Computed values

We ran DFT-PBEsol on Rb3K3TeS2Se3 [R3] (uniaxial strain ε = -0.75% along [1-100]) and found that its E_strain is 0.135 meV per atom and its uniaxial tensile stress (negative in compression) is -0.162 GPa.

When B6AsN5 [P31m] is calculated with DFT-PBEsol, the static dielectric constant κ is 8.1.

We ran vdW-DF-cx on ScAlN2 [Pmc2_1] and found that its computed electronic band gap is 1.67 eV.

We ran DFT-PBEsol on Pb2SeTe [R-3m] (-1.5% biaxial strain in the (0001) plane) and found that its computed electronic band gap is 0.16 eV. In experiments on unstrained PbSe0.5Te0.5 (alloy, Fm-3m), the band gap is 0.3 eV (300 K, optical gap).

We ran SCAN+rVV10 on TiGeO4 [I-4m2] (-2% biaxial strain parallel to (001)) and found that its computed minimum direct energy gap is 3.178 eV.

We ran HISS on In5N2PAs2 [R3m] (+0.8% biaxial strain parallel to (0001)) and found that its average volume per atom is 22.0 Å³/atom.

We ran SG4 on SrCaNCl [P-3m1] and found that its static dielectric constant κ is 14.7.

When MgLaCuP2 [P3m1] (under biaxial strain of -2.4% in the (11-20) plane, other dimensions fixed) is calculated with PET-MAD-S 1.6+D3(BJ) (machine-learned potential), the E_strain is 14.16 meV per atom and the mean in-plane stress (negative in compression) is -4.953 GPa.

We ran MACE-MPA-0 (machine-learned potential) on SrOs2O6 [P-31m] and found that its E_f is -1.67 eV atom⁻¹.

We ran WC on GeO [P2_13] and found that its average volume per atom is 14.1 Å³/atom.

We ran mBJ on stannite Cu2CdSnS4 [I-42m] (uniaxially strained by +3.6% along [100], zero transverse strain) and found that its computed minimum direct energy gap is 0.433 eV. In experiments on unstrained Cu2CdSnS4 (stannite, I-42m), the band gap is 1.29 eV (direct).

When GdCuMnGe2 [I-4m2] is calculated with DFT (r2SCAN) (remark: without LO-TO splitting), the highest optical phonon frequency at Γ is 259 cm^-1.